Simulation summary

Crystal, Symmetry, Case, Method, Remark, Result, measured
BeHgTe2, I-42d, "bands: hse06, direction: fastest, kelvin: 300, field: 100, length: 50", ensemble Monte Carlo (on r²SCAN's valleys corrected by HSE06), -, peak electron drift velocity 0.76 10⁷ cm/s; applied field needed to bring electrons to 90% of their highest drift velocity 63 kV/cm; electron velocity roll-off from the peak field Ep to 2E_p 7 %; electron drift velocity vd at E = 100 kV/cm 0.76 10⁷ cm/s; electron ⟨E⟩ at 100 kV/cm 0.262 eV; average electron velocity over the first 50 nm at 100 kV/cm 1.16 10⁷ cm/s, -
GaLaO4Sr, Cmcm, "gap: G0W0, wavelength: 450, height: 90", "MPB, on r²SCAN with the gap of G₀W₀@r²SCAN", -, "minimum waveguide pitch (two guides, λ = 450 nm) 865 nm", -
B2Fe7Sc3, R-3m, -, r²SCAN, -, E_f -0.3 eV/atom, -
NaSbI4, C2/m, -, r²SCAN+rVV10, -, "r2SCAN-BTE κl ∥ a at 300 K 0.39 W m-1 K-1; κph(300 K) parallel to b from the Peierls–Boltzmann equation at the r²SCAN level 1.50 W m-1 K-1; c-axis lattice thermal conductivity at 300 K from the Boltzmann transport equation with r2SCAN 0.62 W m-1 K-1; phonon mean free path at which the normalized cumulative κL reaches 0.5 (BTE with r2SCAN, T = 300 K) 8.5 nm; r2SCAN-BTE orientationally averaged lattice thermal conductivity at 300 K in the isotopically pure limit 0.82 W m-1 K-1; proportion of heat-carrying phonon scattering due to four-phonon interactions in an r2SCAN BTE calculation at 300 K 14.1 %", -
MoN3Y, C2/c, -, r²SCAN, -, net magnetic moment μ 0.0 μB per atom, -
HfO8Zr3, I-42m, -, r²SCAN, -, "lattice thermal conductivity along the most conductive direction at 300 K (BTE, r2SCAN) 3.79 W m-1 K-1", -
LiNbO3-type LiO3Ta, -, temperature: 300, Boltzmann equation in the hybrid HSE06, -, "orientationally averaged κph at T = 300 K from the BTE with HSE06 force constants 5.97 W m-1 K-1; HSE06 Boltzmann-transport lattice thermal conductivity κl along the poorest-conducting direction at 300 K 5.31 W m-1 K-1; ratio of κL along the most conductive direction to that along the least conductive at 300 K (Boltzmann transport, HSE06) 1.37; average fractional linewidth Γ/ω at T = 300 K from the HSE06 phonon BTE 3.09 %; relative weight of the Wigner coherence term in κ_lat at 300 K (BTE with the HSE06 hybrid functional) 7.24 %", thermal conductivity = 4.2 W/(m K) (single crystal)
Hf2CuSi4, Cmcm, -, r²SCAN+rVV10, -, E_f -0.5 eV/atom, -
NbO6TiY, P2_1/c, -, Boltzmann equation in r²SCAN, -, "relative coherence contribution to the lattice thermal conductivity at 300 K (BTE, r2SCAN) 13.29 %; ratio of maximum to minimum directional lattice thermal conductivity at 300 K from the Boltzmann transport equation with the r2SCAN functional 1.69; lowest directional κL at 300 K (r2SCAN, phonon BTE) 3.56 W m-1 K-1; mode-averaged phonon linewidth normalized by frequency at 300 K with the r2SCAN meta-GGA 2.0 %; κl,avg (300 K, phonon BTE, r2SCAN) 4.75 W m-1 K-1", -
Rb2S4Te, C2/m, -, r²SCANh, without LO-TO splitting, highest Γ-point phonon frequency 495 cm-1, -
Cu2MgS3SeSi, Pmn2_1, (110)-oriented surface, r²SCAN+rVV10, -, surface energy 0.5 J m-2, -
MgAl10O16, R3m, (10-14) surface, r²SCAN, may be polar, surface energy 1.9 J m-2, -
Ba5I3Te3, C2/m, (101)-oriented surface, r²SCAN, -, surface energy 0.2 J m-2, -
Ga2GeO5, I41/amd, -, r²SCAN, -, net magnetic moment μ 0.0 μB per atom, -
As2Cu4Na, R-3m, -, "Meep, on r²SCAN+rVV10", -, polarization extinction ratio (PER) of the wire grid at 248 nm 26.6 dB; TM transmittance of the wire-grid polarizer at 248 nm 44 %, -
N, P4_2/mnm, -, rev-vdW-DF2, -, theoretical bandgap energy 6.9 eV, "N2 (Pa-3): optical gap = 8.5 eV (film, 6 K, VUV absorption)"
LiO4ScSi, Pnma, -, r²SCAN, -, E_f -3.2 eV/atom, -
AgCu2SbS4, I-4, -, HSE06, -, theoretical bandgap energy 0.5 eV, -
Ge3Ta5, I4/mcm, -, "r²SCAN, from the Fermi surface", -, mean plasma energy ħω_p 3.94 eV, -
Cu2KS4Ta, Ama2, -, ensemble Monte Carlo (on r²SCAN's valleys corrected by HSE06), with couplings borrowed from higher states, Monte Carlo electron mobility along the field 8 cm²/Vs; electron ⟨E⟩ at 100 kV/cm 0.051 eV; average electron velocity over the first 50 nm at 100 kV/cm 0.08 10⁷ cm/s; electron drift velocity vd at E = 100 kV/cm 0.08 10⁷ cm/s, -
Re2V13, P-1, (104)-oriented surface, r²SCAN, -, surface energy 2.9 J m-2, -
B2BaO7Sb2, P6_3/m, -, r²SCAN+rVV10, -, theoretical bandgap energy 2.7 eV, -
AlCuS4Sn, Imma, "gap: HSE06, wavelength: 589, thickness: 500", "r²SCAN with independent particles and HSE06's gap, at long wavelengths", -, long-wavelength refractive index (IPA) 2.74; long-wavelength birefringence in the independent-particle approximation 0.095, -
Al2Mg2Po5, P-3m1, -, r²SCAN+rVV10, -, net magnetic moment μ 0.0 μB per atom, -